Relaxed structures from a DFT study of interstitial Pt in Ta3N5 (Cmcm)

They can include metastable forms and reference structures, such as a clean host or a free molecule. Learned potentials proposed many of the starting structures, and made any amorphous part.

A periodic cell (N50PtTa30, charge +4), relaxed in r2SCAN with forces of up to 0.18 eV/Å left:
81
Lattice="0 -10.2616 0 0 0 10.2984 -9.6807 -5.1308 0" pbc="T T T"
Ta -5.817 -6.489 0.549
Ta -7.741 -11.668 0.601
Ta -3.888 -11.668 0.589
Ta -1.909 -6.46 0.588
Ta -0.047 -1.327 0.596
N -5.815 -12.281 0.748
N -9.667 -12.198 0.754
N -7.772 -7.066 0.804
N -3.869 -7.072 0.794
N -1.97 -1.944 0.752
N -0.026 -9.749 1.212
N -5.818 -4.676 1.21
N -1.94 -4.623 1.212
N -7.511 -9.773 1.277
N -4.123 -9.777 1.28
Ta -9.65 -13.371 2.571
N -7.729 -12.685 2.573
Pt -5.821 -9.874 2.583
Ta -7.915 -8.099 2.568
Ta -3.733 -8.109 2.567
N -5.821 -7.777 2.552
N -1.868 -7.532 2.57
Ta -5.821 -3.184 2.579
Ta -2.002 -3.118 2.571
N -3.91 -2.432 2.574
N -0.096 -2.396 2.571
N -7.499 -9.764 3.885
N -4.131 -9.769 3.878
N -0.021 -9.747 3.934
N -5.803 -4.658 3.949
N -1.932 -4.621 3.934
N -7.764 -7.059 4.326
N -3.877 -7.067 4.338
N -5.819 -12.262 4.384
N -9.674 -12.197 4.386
N -1.967 -1.94 4.389
Ta -7.749 -11.67 4.55
Ta -0.045 -1.325 4.549
Ta -3.888 -11.671 4.554
Ta -5.82 -6.477 4.601
Ta -1.916 -6.457 4.554
Ta -7.753 -8.87 5.804
Ta -3.889 -8.863 5.797
Ta -0.019 -8.868 5.774
Ta -5.819 -3.736 5.81
Ta -1.937 -3.737 5.775
N -7.749 -13.378 5.911
N -9.674 -8.266 5.884
N -5.817 -8.255 5.913
N -1.958 -8.27 5.896
N -3.882 -3.122 5.914
N -7.829 -10.713 6.355
N -3.816 -10.711 6.353
N -9.679 -5.589 6.379
N -5.835 -5.606 6.389
N -1.961 -5.59 6.379
N -5.814 -12.938 7.724
Ta -7.764 -12.242 7.727
Ta -3.853 -12.24 7.722
N -7.749 -7.87 7.725
N -3.886 -7.865 7.726
N -0.013 -7.802 7.721
Ta -5.81 -7.154 7.726
Ta -1.923 -7.125 7.722
N -1.932 -2.671 7.72
Ta -0.012 -1.988 7.722
N -7.816 -10.715 9.092
N -3.821 -10.713 9.091
N -5.815 -5.609 9.059
N -1.941 -5.59 9.061
N -0.002 -0.46 9.063
N -7.751 -13.387 9.53
N -5.819 -8.266 9.538
N -3.882 -3.129 9.528
Ta -7.757 -8.866 9.64
Ta -3.887 -8.86 9.64
N -9.677 -8.27 9.558
N -1.955 -8.271 9.55
Ta -0.018 -8.869 9.669
Ta -5.82 -3.736 9.658
Ta -1.94 -3.738 9.669

A periodic cell (N50PtTa30, charge +2), relaxed in r2SCAN with forces of up to 0.10 eV/Å left:
81
Lattice="0 -10.2616 0 0 0 10.2984 -9.6807 -5.1308 0" pbc="T T T"
Ta -7.813 -11.706 0.58
Ta -3.798 -11.706 0.568
Ta -9.664 -6.507 0.608
Ta -5.81 -6.5 0.583
Ta -1.953 -6.51 0.608
N -0.04 -7.149 0.73
N -1.9 -2.017 0.734
N -5.806 -11.969 0.817
N -7.737 -7.123 0.776
N -3.889 -7.119 0.771
N -5.807 -4.593 1.138
N -0.004 -9.795 1.216
N -1.944 -4.667 1.212
N -7.92 -9.828 1.256
N -3.708 -9.827 1.253
Pt -5.814 -9.933 1.473
N -5.814 -7.94 2.41
N -7.749 -12.729 2.544
Ta -3.798 -8.25 2.605
Ta -0.004 -8.275 2.567
Ta -7.837 -8.246 2.617
N -1.905 -7.543 2.573
Ta -5.817 -3.153 2.608
Ta -1.951 -3.146 2.57
N -3.874 -2.462 2.553
N -0.042 -2.413 2.58
N -7.804 -9.794 3.936
N -3.801 -9.796 3.933
N -0.009 -9.789 3.925
N -5.811 -4.677 3.897
N -1.922 -4.659 3.923
N -7.724 -7.088 4.339
N -3.898 -7.09 4.335
N -5.815 -12.265 4.384
N -0.002 -7.115 4.383
N -1.941 -1.986 4.388
Ta -3.853 -11.652 4.515
Ta -7.769 -11.648 4.526
Ta -1.927 -6.501 4.526
Ta -0.014 -1.372 4.525
Ta -5.808 -6.493 4.621
Ta -5.811 -3.722 5.75
Ta -7.759 -8.917 5.766
Ta -3.86 -8.922 5.76
Ta -0.006 -8.905 5.763
Ta -1.931 -3.772 5.765
N -7.749 -13.427 5.906
N -9.676 -8.296 5.895
N -5.806 -8.307 5.895
N -1.939 -8.295 5.899
N -3.869 -3.167 5.902
N -7.748 -10.758 6.365
N -3.885 -10.76 6.363
N -5.808 -5.615 6.36
N -1.943 -5.625 6.368
N -0.004 -0.493 6.369
N -9.678 -12.971 7.728
N -5.808 -12.978 7.695
Ta -7.747 -12.276 7.712
Ta -3.854 -12.279 7.706
N -7.747 -7.858 7.712
N -3.867 -7.862 7.715
Ta -9.675 -7.156 7.71
Ta -5.8 -7.191 7.684
Ta -1.924 -7.158 7.708
N -1.934 -2.71 7.721
N -5.815 -5.629 9.024
N -7.747 -10.746 9.058
N -3.867 -10.746 9.055
N -9.666 -5.635 9.064
N -1.948 -5.634 9.063
N -9.668 -8.321 9.524
N -1.95 -8.324 9.523
N -5.811 -8.22 9.486
N -3.883 -3.16 9.545
N -7.731 -13.42 9.551
Ta -7.754 -8.892 9.635
Ta -3.871 -8.888 9.625
Ta -5.813 -3.822 9.569
Ta -0.019 -8.914 9.664
Ta -1.928 -3.785 9.663

A periodic cell (N50PtTa30), relaxed in r2SCAN:
81
Lattice="0 -10.2616 0 0 0 10.2984 -9.6807 -5.1308 0" pbc="T T T"
Ta -7.785 -11.712 0.593
Ta -3.83 -11.715 0.588
Ta -9.652 -6.516 0.621
Ta -5.81 -6.473 0.613
Ta -1.962 -6.514 0.625
N -5.807 -12.25 0.722
N -3.898 -7.124 0.748
N -7.723 -7.119 0.752
N -0.038 -7.125 0.751
N -1.898 -1.996 0.754
N -0.003 -9.79 1.223
N -1.944 -4.66 1.225
N -5.813 -4.622 1.209
Pt -5.819 -9.912 1.345
N -7.911 -9.802 1.261
N -3.723 -9.806 1.258
N -7.757 -12.699 2.555
Ta -7.708 -8.192 2.611
Ta -3.924 -8.191 2.604
Ta -0.03 -8.249 2.572
N -9.663 -7.556 2.584
N -1.96 -7.557 2.576
N -5.811 -7.281 2.64
Ta -5.818 -3.109 2.578
Ta -1.924 -3.116 2.576
N -3.866 -2.437 2.557
N -0.006 -9.771 3.924
N -7.713 -9.746 3.933
N -3.897 -9.747 3.929
N -5.807 -4.599 3.928
N -1.925 -4.64 3.925
N -5.811 -12.188 4.373
N -7.75 -7.077 4.416
N -3.867 -7.079 4.41
N 0 -7.089 4.371
N -1.939 -1.958 4.373
Ta -7.746 -11.603 4.524
Ta -3.87 -11.603 4.521
Ta -5.807 -6.458 4.537
Ta -1.929 -6.489 4.534
Ta -0.005 -1.358 4.531
Ta -9.679 -14.016 5.766
Ta -7.749 -8.869 5.783
Ta -3.867 -8.871 5.777
Ta -1.938 -3.751 5.768
Ta -5.809 -3.722 5.763
N -7.746 -13.396 5.902
N -5.804 -8.253 5.902
N -1.927 -8.284 5.904
N -0.004 -3.154 5.903
N -3.868 -3.135 5.9
N -7.765 -10.73 6.368
N -3.855 -10.73 6.366
N -1.939 -5.603 6.374
N -5.809 -5.546 6.396
N -0.003 -0.473 6.376
N -5.805 -12.929 7.726
Ta -7.743 -12.267 7.716
Ta -3.852 -12.267 7.713
N -7.746 -7.818 7.707
N -3.863 -7.82 7.71
N -0.002 -7.832 7.724
Ta -9.667 -7.145 7.723
Ta -5.794 -7.114 7.682
Ta -1.925 -7.147 7.724
N -1.927 -2.702 7.723
N -7.734 -10.748 9.068
N -3.884 -10.748 9.065
N -5.805 -5.581 9.055
N -1.924 -5.626 9.074
N -0.001 -0.493 9.074
N -5.81 -8.207 9.432
N -7.764 -13.426 9.534
N -9.655 -8.306 9.531
N -1.961 -8.31 9.527
N -3.849 -3.165 9.532
Ta -5.812 -3.757 9.646
Ta -7.707 -8.896 9.672
Ta -3.918 -8.895 9.668
Ta -0.038 -8.908 9.674
Ta -1.907 -3.779 9.675

A periodic cell (N50PtTa30, charge +1, atomic moments summing to 0.8 μB), relaxed in r2SCAN:
81
Lattice="0 -10.2616 0 0 0 10.2984 -9.6807 -5.1308 0" pbc="T T T"
Ta -7.811 -11.722 0.578
Ta -3.803 -11.725 0.573
Ta -9.653 -6.526 0.609
Ta -5.81 -6.492 0.603
Ta -1.964 -6.526 0.611
N -0.044 -7.149 0.739
N -1.894 -2.02 0.741
N -5.808 -12.148 0.761
N -7.728 -7.136 0.759
N -3.896 -7.138 0.753
N -7.92 -9.819 1.247
N -3.708 -9.822 1.244
N -0.001 -9.807 1.215
N -1.948 -4.677 1.215
N -5.809 -4.616 1.177
Pt -5.814 -9.968 1.353
N -7.756 -12.723 2.547
N -3.869 -2.458 2.549
Ta -0.018 -8.276 2.569
Ta -7.775 -8.223 2.619
Ta -3.86 -8.225 2.61
N -1.936 -7.568 2.571
N -5.813 -7.514 2.583
Ta -5.819 -3.132 2.59
Ta -1.939 -3.145 2.571
N -0.01 -2.435 2.58
N -7.734 -9.782 3.923
N -3.875 -9.783 3.92
N -0.009 -9.794 3.92
N -5.81 -4.654 3.905
N -1.924 -4.664 3.92
N -9.68 -12.248 4.374
N -5.812 -12.241 4.376
N -7.753 -7.1 4.394
N -3.869 -7.101 4.387
N -1.945 -1.988 4.377
Ta -7.754 -11.638 4.519
Ta -3.866 -11.638 4.516
Ta -5.809 -6.5 4.532
Ta -1.923 -6.507 4.533
Ta -0.015 -1.378 4.531
Ta -7.754 -8.903 5.773
Ta -3.865 -8.906 5.768
Ta 0 -8.909 5.763
Ta -5.811 -3.752 5.751
Ta -1.939 -3.776 5.763
N -7.745 -13.43 5.899
N -5.806 -8.295 5.89
N -1.931 -8.307 5.9
N -3.872 -3.169 5.897
N -0.004 -3.176 5.899
N -7.763 -10.759 6.359
N -3.864 -10.76 6.358
N -5.808 -5.607 6.36
N -1.937 -5.628 6.37
N -0.01 -0.497 6.371
N -5.807 -12.967 7.709
Ta -7.743 -12.287 7.708
Ta -3.857 -12.289 7.705
N -7.745 -7.851 7.704
N -3.869 -7.854 7.705
N 0.001 -7.852 7.721
Ta -9.674 -7.167 7.713
Ta -5.798 -7.159 7.669
Ta -1.924 -7.169 7.712
N -1.933 -2.722 7.719
N -5.813 -5.609 9.036
N -7.746 -10.762 9.055
N -3.873 -10.762 9.053
N -9.674 -5.643 9.065
N -1.936 -5.645 9.065
N -7.751 -13.435 9.541
N -9.662 -8.326 9.522
N -1.956 -8.33 9.519
N -5.811 -8.226 9.469
N -3.864 -3.175 9.538
Ta -7.732 -8.909 9.649
Ta -3.895 -8.908 9.642
Ta -5.814 -3.801 9.613
Ta -0.031 -8.926 9.665
Ta -1.916 -3.797 9.664

A periodic cell (N50PtTa30, charge +3, atomic moments summing to 0.8 μB), relaxed in r2SCAN with forces of up to 0.11 eV/Å left:
81
Lattice="0 -10.2616 0 0 0 10.2984 -9.6807 -5.1308 0" pbc="T T T"
Ta -3.895 -11.656 0.612
Ta -7.729 -11.65 0.624
Ta -5.815 -6.466 0.594
Ta -1.918 -6.484 0.602
Ta -0.032 -1.349 0.612
N -5.817 -12.304 0.712
N -7.765 -7.095 0.743
N -3.875 -7.095 0.74
N -9.672 -12.205 0.77
N -1.964 -1.952 0.766
N -0.026 -9.763 1.217
N -5.82 -4.636 1.208
N -1.939 -4.637 1.218
N -7.495 -9.766 1.281
N -4.135 -9.772 1.277
N -7.739 -12.698 2.577
Pt -5.818 -10.014 2.577
Ta -0.006 -8.239 2.57
Ta -7.761 -8.077 2.564
Ta -3.882 -8.083 2.562
N -1.94 -7.567 2.57
N -5.824 -7.264 2.563
Ta -5.82 -3.17 2.58
Ta -1.96 -3.115 2.572
N -3.9 -2.447 2.577
N -0.024 -2.413 2.571
N -7.485 -9.765 3.875
N -4.151 -9.769 3.867
N -0.007 -9.764 3.928
N -1.929 -4.637 3.93
N -5.81 -4.63 3.954
N -5.821 -12.293 4.441
N -9.679 -12.207 4.374
N -7.762 -7.099 4.391
N -3.882 -7.104 4.393
N -1.965 -1.947 4.378
Ta -7.733 -11.651 4.527
Ta -3.906 -11.654 4.53
Ta -5.82 -6.472 4.548
Ta -1.924 -6.486 4.537
Ta -0.035 -1.353 4.532
Ta -7.75 -8.864 5.807
Ta -3.888 -8.862 5.811
Ta -0.011 -8.887 5.767
Ta -1.944 -3.755 5.772
Ta -5.821 -3.735 5.818
N -7.76 -13.391 5.922
N -5.816 -8.255 5.914
N -1.949 -8.285 5.896
N -0.002 -3.151 5.892
N -3.874 -3.131 5.92
N -7.832 -10.722 6.348
N -3.822 -10.722 6.348
N -5.83 -5.592 6.405
N -1.964 -5.606 6.373
N -0.008 -0.474 6.375
N -5.815 -12.913 7.728
Ta -7.776 -12.24 7.727
Ta -3.845 -12.241 7.725
N -7.749 -7.87 7.721
N -3.883 -7.866 7.72
N -0.018 -7.81 7.722
Ta -5.81 -7.13 7.719
Ta -1.919 -7.13 7.724
N -1.932 -2.682 7.721
Ta -0.02 -1.997 7.724
N -5.816 -5.588 9.044
N -7.814 -10.721 9.101
N -3.818 -10.723 9.098
N -1.942 -5.603 9.066
N 0 -0.472 9.067
N -7.76 -13.392 9.527
N -5.817 -8.255 9.528
N -1.951 -8.283 9.548
N -3.872 -3.133 9.527
Ta -7.75 -8.858 9.636
Ta -3.894 -8.861 9.641
Ta -5.819 -3.725 9.623
N -0.002 -3.152 9.55
Ta -0.013 -8.883 9.675
Ta -1.943 -3.751 9.678

A periodic cell (N50PtTa30, charge +4), relaxed in r2SCAN:
81
Lattice="0 -10.2616 0 0 0 10.2984 -9.6807 -5.1308 0" pbc="T T T"
Ta -7.757 -11.65 0.613
Ta -3.863 -11.652 0.616
Ta -9.674 -6.526 0.635
Ta -5.809 -6.524 0.63
Ta -1.945 -6.522 0.63
N -5.813 -12.237 0.784
N -7.737 -7.13 0.782
N -3.884 -7.133 0.781
N -0.013 -7.117 0.785
N -1.931 -1.989 0.78
N -7.781 -9.802 1.248
N -3.851 -9.803 1.25
N -0.018 -9.802 1.231
N -5.802 -4.661 1.231
N -1.937 -4.672 1.232
Ta -0.072 -8.302 2.546
Ta -5.817 -3.17 2.541
Ta -1.887 -3.171 2.543
N -7.769 -12.752 2.585
Ta -7.733 -8.288 2.571
Ta -3.903 -8.29 2.574
N -9.646 -7.609 2.586
N -1.983 -7.619 2.595
N -5.814 -7.539 2.604
N -3.855 -2.484 2.589
N -9.638 -14.915 3.946
N -1.966 -4.653 3.947
N -7.53 -9.836 3.985
N -4.085 -9.835 3.991
N -5.8 -4.629 3.955
N -5.814 -12.212 4.393
Ta -7.87 -11.795 4.411
Ta -3.748 -11.797 4.423
N -0.071 -7.103 4.377
N -1.871 -1.968 4.371
N -7.742 -7.175 4.456
N -3.885 -7.171 4.459
Ta -9.642 -6.488 4.526
Ta -5.806 -6.495 4.495
Ta -1.974 -6.491 4.525
Pt -5.81 -10.272 5.166
Ta -9.65 -14.054 5.802
Ta -5.816 -3.787 5.833
Ta -1.98 -3.795 5.802
N -7.738 -13.374 5.868
Ta -7.875 -8.749 5.907
Ta -3.753 -8.75 5.916
N -5.81 -8.331 5.936
N -3.881 -3.108 5.872
N -1.872 -8.313 5.951
N -0.071 -3.183 5.956
N -7.543 -10.71 6.337
N -4.091 -10.709 6.342
N -5.823 -5.654 6.373
N -9.657 -5.63 6.381
N -1.984 -5.63 6.382
N -5.809 -13.006 7.724
N -9.64 -12.927 7.732
N -7.768 -7.8 7.74
N -3.855 -7.793 7.741
N -1.978 -2.675 7.742
Ta -7.719 -12.255 7.753
Ta -3.89 -12.258 7.759
Ta -5.806 -7.112 7.788
Ta -1.871 -7.113 7.781
Ta -0.055 -1.982 7.784
N -7.77 -10.742 9.078
N -3.841 -10.743 9.081
N -5.821 -5.622 9.098
N -1.926 -5.613 9.097
N -0.005 -0.482 9.096
N -7.74 -13.412 9.547
N -5.81 -8.308 9.544
N -1.93 -8.297 9.542
N -3.886 -3.152 9.546
N -0.011 -3.165 9.548
Ta -9.679 -14.023 9.698
Ta -7.76 -8.895 9.714
Ta -3.866 -8.894 9.716
Ta -5.815 -3.759 9.698
Ta -1.948 -3.759 9.693

A periodic cell (N50PtTa30, charge +3, atomic moments summing to 0.8 μB), relaxed in r2SCAN with forces of up to 0.16 eV/Å left:
81
Lattice="0 -10.2616 0 0 0 10.2984 -9.6807 -5.1308 0" pbc="T T T"
Ta -9.673 -6.529 0.65
Ta -7.755 -11.662 0.653
Ta -3.871 -11.616 0.74
Ta -5.827 -6.572 0.72
Ta -1.922 -6.568 0.701
N -5.796 -12.293 0.765
N -3.875 -7.221 0.819
N -7.744 -7.129 0.781
N -0.011 -7.13 0.784
N -1.957 -2.031 0.763
N -7.728 -9.812 1.247
N -0.026 -9.813 1.245
N -3.87 -9.811 1.286
N -5.841 -4.705 1.252
N -1.928 -4.704 1.252
Ta -9.679 -13.425 2.6
N -7.748 -12.734 2.588
Ta -7.769 -8.294 2.604
Ta -3.879 -8.254 2.623
N -5.823 -7.572 2.59
N -1.938 -7.586 2.59
Ta -5.825 -3.173 2.609
Ta -1.943 -3.172 2.607
N -3.879 -2.471 2.617
N -0.008 -2.474 2.586
N -9.663 -14.953 3.94
N -7.744 -9.822 3.942
N -3.872 -9.831 3.945
N -1.944 -4.686 3.949
N -5.786 -4.686 3.951
N -5.821 -12.281 4.41
N -7.745 -7.153 4.412
N -0.015 -7.154 4.409
N -3.88 -7.14 4.408
N -1.937 -2.018 4.406
Ta -7.757 -11.674 4.54
Ta -9.678 -6.542 4.54
Ta -1.929 -6.522 4.549
Ta -3.876 -11.724 4.557
Ta -5.828 -6.523 4.554
Ta -3.876 -8.956 5.686
Ta -9.671 -14.078 5.787
Ta -7.759 -8.946 5.79
Ta -5.836 -3.789 5.801
Ta -1.919 -3.791 5.796
N -7.746 -13.456 5.924
N -3.874 -3.178 5.928
N -0.003 -3.199 5.926
N -5.787 -8.355 5.97
N -1.959 -8.358 5.965
N -7.77 -10.788 6.386
N -3.88 -10.767 6.409
N -5.907 -5.65 6.384
N -1.881 -5.652 6.381
N -0.003 -0.528 6.386
N -9.646 -13.04 7.732
Ta -7.737 -12.3 7.74
Ta -3.869 -12.289 7.701
N -7.782 -7.91 7.738
Ta -5.888 -7.206 7.698
Ta -1.852 -7.208 7.69
Ta -0.005 -2.04 7.74
N -5.812 -12.986 7.759
N -1.937 -2.718 7.76
N -3.872 -7.513 7.895
Pt -3.87 -5.504 8.819
N -5.932 -5.617 9.049
N -1.799 -5.618 9.048
N -7.743 -10.784 9.099
N -0.006 -0.521 9.097
N -3.876 -10.848 9.173
N -5.799 -8.315 9.541
N -1.947 -8.308 9.539
N -3.878 -3.473 9.483
N -7.783 -13.43 9.574
N -9.648 -8.305 9.575
Ta -7.734 -8.938 9.696
Ta -3.878 -8.937 9.727
Ta -0.021 -8.935 9.696
Ta -5.888 -3.727 9.745
Ta -1.869 -3.733 9.743

A periodic cell (N50PtTa30, charge +1, atomic moments summing to 0.9 μB), relaxed in r2SCAN with forces of up to 0.29 eV/Å left:
81
Lattice="0 -10.2616 0 0 0 10.2984 -9.6807 -5.1308 0" pbc="T T T"
Ta -7.767 -11.588 0.562
Ta -3.873 -11.587 0.594
Ta -5.821 -6.475 0.61
Ta -1.974 -6.459 0.597
Ta -0.027 -1.341 0.605
N -7.769 -7.085 0.747
N -3.904 -7.073 0.741
N -0.024 -7.045 0.745
N -1.952 -1.94 0.743
N -5.829 -12.177 0.756
N -7.781 -9.761 1.225
N -3.885 -9.745 1.208
N -0.052 -9.743 1.196
N -5.802 -4.613 1.199
N -1.966 -4.614 1.206
Ta -5.785 -13.315 2.5
Ta -7.78 -8.241 2.549
Ta -0.08 -8.187 2.5
N -1.988 -7.502 2.548
N -7.774 -12.785 2.584
Ta -3.907 -8.226 2.558
N -5.833 -7.547 2.569
Ta -1.964 -3.098 2.561
N -3.869 -2.376 2.555
N -0.025 -2.415 2.57
Pt -7.76 -4.699 3.72
N -3.894 -9.76 3.913
N -0.194 -9.78 3.877
N -7.761 -9.741 3.939
N -5.649 -4.653 3.881
N -1.957 -4.628 3.91
N -5.848 -12.22 4.356
N -3.869 -7.103 4.386
N -0.015 -7.095 4.362
N -7.769 -7.045 4.37
N -1.985 -1.97 4.39
Ta -7.77 -11.593 4.548
Ta -3.911 -11.61 4.517
Ta -5.789 -6.54 4.549
Ta -1.946 -6.476 4.52
Ta -0.065 -1.403 4.547
Ta -7.77 -8.885 5.804
Ta -3.877 -8.88 5.755
Ta -0.012 -8.86 5.772
Ta -5.847 -3.738 5.768
Ta -1.982 -3.748 5.756
N -5.825 -8.267 5.897
N -1.943 -8.275 5.905
N -3.91 -3.149 5.906
N -0.025 -3.135 5.894
N -7.765 -13.328 5.974
N -7.781 -10.709 6.389
N -3.899 -10.727 6.359
N -5.849 -5.59 6.368
N -1.957 -5.596 6.36
N -0.015 -0.456 6.363
N -5.823 -12.939 7.721
Ta -7.753 -12.26 7.748
Ta -3.884 -12.252 7.712
N -7.765 -7.815 7.719
N -3.892 -7.802 7.71
N -0.025 -7.809 7.718
Ta -5.814 -7.118 7.719
Ta -1.951 -7.119 7.714
N -1.956 -2.673 7.705
Ta -0.02 -1.987 7.712
N -7.754 -10.705 9.078
N -3.888 -10.712 9.052
N -5.829 -5.586 9.06
N -1.967 -5.58 9.052
N -0.019 -0.456 9.057
N -7.766 -13.397 9.535
N -5.831 -8.257 9.53
N -1.961 -8.259 9.53
N -3.892 -3.127 9.529
N -0.023 -3.124 9.527
Ta -0.035 -8.871 9.649
Ta -3.895 -8.86 9.66
Ta -7.771 -8.827 9.674
Ta -5.824 -3.74 9.651
Ta -1.964 -3.729 9.661

A periodic cell (N50PtTa30, charge +4), relaxed in r2SCAN with forces of up to 0.15 eV/Å left:
81
Lattice="0 -10.2616 0 0 0 10.2984 -9.6807 -5.1308 0" pbc="T T T"
Ta -7.733 -11.626 0.618
Ta -3.856 -11.625 0.61
Ta -9.666 -6.501 0.622
Ta -5.794 -6.496 0.618
Ta -1.922 -6.495 0.635
N -7.737 -7.092 0.747
N -1.927 -1.941 0.748
N -9.669 -12.23 0.769
N -5.795 -12.225 0.754
N -3.862 -7.1 0.764
N -9.62 -14.909 1.163
N -7.734 -9.777 1.229
N -3.916 -9.779 1.168
N -5.804 -4.646 1.232
N -1.939 -4.612 1.228
Ta -9.669 -13.42 2.538
Ta -3.882 -8.288 2.541
N -1.928 -7.577 2.544
N -9.673 -7.498 2.543
Ta -1.937 -3.074 2.535
N -3.864 -2.372 2.547
N -7.749 -12.714 2.592
Ta -7.718 -8.258 2.556
N -5.792 -7.583 2.586
Ta -5.828 -3.122 2.554
N -9.598 -14.944 3.919
N -7.781 -9.801 3.906
N -3.929 -9.815 3.921
N -5.737 -4.669 3.909
N -1.899 -4.619 3.871
N -5.801 -12.245 4.403
N -3.808 -7.178 4.431
N -0.049 -7.184 4.442
N -7.734 -7.116 4.405
Ta -9.656 -6.537 4.45
Ta -1.921 -6.429 4.384
N -1.928 -2.044 4.4
Ta -3.87 -11.675 4.453
Ta -7.744 -11.65 4.513
Ta -5.785 -6.516 4.521
Ta -9.631 -14.005 5.735
Ta -7.714 -8.93 5.746
Ta -3.905 -8.874 5.725
Ta -5.815 -3.795 5.741
Ta -1.92 -3.772 5.742
N -7.736 -13.463 5.918
N -5.793 -8.328 5.923
N -3.861 -3.203 5.945
N -9.663 -8.34 5.955
N -7.717 -10.772 6.348
N -1.93 -8.662 6.276
N -1.941 -5.692 6.261
N -5.834 -5.636 6.349
N -3.687 -10.787 6.375
N -0.179 -0.533 6.364
Pt -1.925 -10.555 7.501
N -5.851 -12.986 7.725
N -9.668 -12.888 7.727
Ta -7.752 -12.251 7.731
N -7.675 -7.871 7.727
N -3.86 -7.749 7.738
Ta -9.555 -7.29 7.731
Ta -5.764 -7.118 7.734
N -1.922 -2.572 7.728
Ta -3.969 -2.151 7.724
Ta -1.919 -7.038 7.758
N -0.238 -0.443 8.944
N -3.608 -10.705 8.954
N -7.706 -10.742 9.083
N -5.818 -5.606 9.083
N -1.911 -5.54 9.075
N -7.757 -13.426 9.545
N -9.651 -8.273 9.53
N -5.775 -8.289 9.548
N -3.879 -3.145 9.526
Ta -3.841 -8.823 9.646
Ta -0.015 -8.831 9.636
N -1.924 -8.171 9.577
Ta -7.691 -8.897 9.69
Ta -5.842 -3.764 9.699
Ta -1.928 -3.728 9.731

A periodic cell (N50PtTa30, charge +3, atomic moments summing to 0.8 μB), relaxed in r2SCAN:
81
Lattice="0 -10.2616 0 0 0 10.2984 -9.6807 -5.1308 0" pbc="T T T"
Ta -7.768 -11.624 0.601
Ta -3.869 -11.611 0.579
Ta -9.653 -6.499 0.59
Ta -5.784 -6.532 0.61
Ta -1.951 -6.536 0.599
N -5.82 -12.24 0.73
N -3.871 -7.19 0.701
N -1.929 -1.98 0.726
N -7.725 -7.087 0.758
N -0.019 -7.097 0.753
N -9.675 -14.914 1.206
N -7.761 -9.777 1.205
N -3.868 -9.783 1.197
N -5.551 -4.65 1.271
N -2.185 -4.657 1.268
Ta -5.814 -13.223 2.549
Ta -1.937 -2.967 2.547
N -3.878 -2.155 2.548
N -7.76 -12.687 2.558
Ta -7.74 -8.253 2.558
Ta -3.872 -8.315 2.567
Ta -0.015 -8.26 2.56
N -9.674 -7.579 2.558
N -5.793 -7.584 2.567
N -1.953 -7.593 2.566
Pt -3.872 -4.9 2.566
N -9.661 -14.913 3.917
N -7.743 -9.779 3.915
N -3.863 -9.777 3.941
N -5.537 -4.65 3.864
N -2.207 -4.653 3.857
N -5.816 -12.245 4.376
N -3.874 -7.178 4.429
N -7.733 -7.092 4.362
N -0.018 -7.092 4.366
N -1.936 -1.988 4.379
Ta -7.768 -11.63 4.518
Ta -3.874 -11.617 4.536
Ta -9.659 -6.501 4.522
Ta -5.787 -6.538 4.512
Ta -1.959 -6.539 4.517
Ta -9.678 -14.032 5.758
Ta -7.746 -8.904 5.753
Ta -3.875 -8.881 5.804
Ta -5.802 -3.75 5.792
Ta -1.942 -3.746 5.796
N -7.736 -13.427 5.879
N -5.813 -8.275 5.909
N -1.927 -8.276 5.907
N -0.002 -3.169 5.882
N -3.869 -3.14 5.903
N -5.887 -5.606 6.336
N -1.871 -5.605 6.336
N -7.742 -10.751 6.362
N -3.884 -10.74 6.391
N -0.019 -0.49 6.36
N -9.666 -12.956 7.707
N -5.802 -13.018 7.71
Ta -7.755 -12.272 7.71
Ta -3.864 -12.277 7.706
N -7.751 -7.824 7.71
N -3.869 -7.799 7.714
Ta -9.653 -7.144 7.711
Ta -5.829 -7.125 7.713
Ta -1.899 -7.125 7.711
N -1.936 -2.751 7.707
N -3.874 -10.734 9.031
N -7.734 -10.748 9.055
N -9.675 -5.617 9.054
N -5.866 -5.605 9.09
N -1.877 -5.606 9.086
N -7.738 -13.428 9.539
N -5.813 -8.275 9.515
N -1.926 -8.281 9.511
N -0.003 -3.167 9.535
N -3.87 -3.14 9.515
Ta -3.872 -8.87 9.61
Ta -5.805 -3.739 9.621
Ta -1.947 -3.741 9.625
Ta -9.679 -14.027 9.666
Ta -7.747 -8.898 9.662
